DFT results

DFT-PBEsol run on ilmenite-type ZnGeO3, +1.2% (0001) biaxial strain finished: atomic volume = 10.1 Å^3/atom
DFT-PBEsol run on monoclinic Cu2ZnIn2Se5 (Cm) finished: atomic volume = 23.7 Å^3/atom
DFT-PBEsol run on hollandite TiO2 (I4/m) finished: atomic volume = 12.7 Å^3/atom [experiment: TiO2 (P42/mnm): volume = 10.41 Å³/atom (diffraction)]
DFT-PBEsol run on trigonal Sc2O (P-3m1) finished: atomic volume = 15.2 Å^3/atom